First-principles data

InBP2 (P-4m2, no. 115), biaxially strained by +2% in the (001) plane
functional: DFT (PBE)
volume: 18.5 Å³ per atom

TiWMo2Si8 (I-4m2)
functional: DFT (PBEsol)
remark: doubtful: the average over energy may be far from the value at the Fermi level itself, and can even change the other way
density of states within about 0.4 eV of the Fermi level: 0.314 states/eV per atom

CoFe3B4 (Pm, no. 6), biaxially strained by -2.4% in the (010) plane
functional: MACE-MPA-0 (machine-learned potential)
volume: 7.6 Å³ per atom

SnGeO3 (C2/m, no. 12), biaxially strained by +0.75% in the (001) plane
functional: rev-vdW-DF2
volume: 13.9 Å³ per atom

NaI (Fm-3m, no. 225)
functional: DFT (PBE)
volume: 35.4 Å³ per atom
expt.: volume 33.90 Å³/atom (diffraction)

ZrHf2NbN4 (Cmmm, no. 65)
functional: PET-MAD-S 1.6 (machine-learned potential)
remark: without LO-TO splitting
top optical phonon: 515 cm⁻¹

CoNi3B2 (Fmm2, no. 42), uniaxial [001] strain of +2%
functional: DFT (PBEsol)
longest distance from Co to its first shell of neighbours: 2.673 Å
mean transverse strain: -0.584 %

InGaO3 (P63/mmc), on the lattice of LuGaO3
functional: DFT (PBE)
mean distance to the nearest neighbour: 2.021 Å
mean distance from the In site to its 6 nearest neighbours: 2.245 Å

demicheleite-(Cl) (BiSCl) (Pnma, no. 62)
functional: r2SCAN meta-GGA
hole mass (harmonic mean over directions): 0.774 m_e

ZrV3N4 (Cmmm, no. 65)
functional: PET-OMat-S (machine-learned potential)
remark: not the ground state
bulk modulus: 266 GPa

Mg2CdZn3O6 (Pmmm, no. 47), biaxially strained by +0.8% in the (001) plane
functional: PET-OMat-S (machine-learned potential)
volume: 10.8 Å³ per atom

CoAuAl3 (P3m1), +1% uniaxial strain along [0001]
functional: DFT-LDA
volume: 14.8 Å³ per atom

Mo2Ru (Fm-3m, no. 225)
functional: revPBE
density of states within about 0.2 eV of the Fermi level: 1.145 states/eV per atom
mean Fermi velocity: 4.132 10⁵ m/s

ordered Ta0.5Nb0.5WSe4 (Pmm2, no. 25), biaxially strained by -1.2% in the (010) plane
functional: r2SCAN+D3(BJ)
lattice constant a: 3.332 Å
lattice constant b: 13.00 Å
lattice constant c: 5.787 Å
density: 8.432 g/cm³
mean distance to the nearest neighbour: 2.548 Å
shortest distance from Ta to its first shell of neighbours: 2.548 Å

Ag5Bi3Sb4 (Pmm2, no. 25)
functional: PET-MAD-S 1.6 (machine-learned potential)
lowest optical phonon at the zone centre (negative if imaginary): -39.35 cm⁻¹

Sn3ZrPtS7 (I4mm)
functional: r2SCAN meta-GGA
remark: doubtful: it includes the strain energy of another functional's geometry
energy of formation: -0.52 eV per atom

TaWMoN3 (R3)
functional: DFT (PBEsol)
resistivity times mean free path, ρλ (along c): 6.545 10⁻¹⁶ Ω m²

monoclinic Ga2S3 (Cc)
functional: DFT (PBE)
volume: 22.9 Å³ per atom
expt.: volume 21.34 Å³/atom (294 K, diffraction)

InAlBi2 (Pmmm), +5.4% shear strain between [001] and [100]
functional: DFT (PBE)
mean distance to the nearest neighbour: 3.087 Å
shortest distance from In to its first shell of neighbours: 3.087 Å
longest distance from In to its first shell of neighbours: 3.390 Å

In2Ga3BSb6 (P3m1)
functional: r2SCAN+D3(BJ)
computed band gap: 0.00 eV

DyTiSi (P4/nmm, no. 129)
functional: revPBE
density of states within about 0.2 eV of the Fermi level: 5.618 states/eV per atom
spin polarisation near the Fermi level: -81.22 %
largest spin moment on one atom: 4.805 μB
expt.: ordered moment 9.4 μB (for Dy, 2 K, neutron powder diffraction)

AgCu (P4/mmm, no. 123), uniaxial [001] strain of -3%
functional: EAM (force field)
energy relative to the unstrained cell: 3.208 meV/atom
uniaxial stress, positive in tension: -2.252 GPa

rock-salt InSb
functional: revTPSS
volume: 27.5 Å³ per atom
expt.: InSb (F-43m): volume 33.98 Å³/atom (diffraction)

β-Ti3Au
functional: vdW-DF-C09
density of states within about 0.2 eV of the Fermi level: 0.957 states/eV per atom